Simulation summary

LDA+U run on VO2 (space group Fm-3m) finished: net spin moment = 0.3 μB per atom
HSE run on Ag3Sc2Ba (space group P4/mmm) finished: density of states N(E) averaged over approximately EF ± 0.2 eV = 0.691 states/eV per atom
PET-OMat-S (machine-learned potential) run on ordered Ga0.75Al0.25P0.25As0.75 (space group Pmm2), +1.5% [010] uniaxial strain finished: strain energy per atom = 1.686 meV/atom, σ_uniaxial (tensile > 0) = 1.537 GPa
MACE-MPA-0 (machine-learned potential) run on CuLaOS (space group P4/nmm) finished: atomic volume = 17 Å3/atom [experiment: volume = 17.00 Å³/atom (diffraction)]
r²SCAN run on LaIrAs2 (space group R-3m) finished: B0 = 123 GPa
GGA-PBEsol run on GaPt2V (space group Fm-3m) finished: density of states N(E) averaged over approximately EF ± 0.2 eV = 1.173 states/eV per atom, average Fermi velocity = 2.605 10⁵ m/s, spin polarisation in the vicinity of the Fermi level = 47.92 %, largest local spin magnetic moment μ_spin = 1.438 Bohr magnetons
HSE run on Pt2As (space group I4/mmm) finished: computed band-gap energy = 0.0 eV
r²SCAN run on FeCo (space group Amm2) (remark: doubtful: it relaxed to a cell whose proportions differ from the given one's by over 8%) finished: net spin moment = 2.3 μB per atom [experiment: FeCo (CsCl type (B2), Pm-3m): saturation moment per atom = 2.35 μB (atomically ordered)]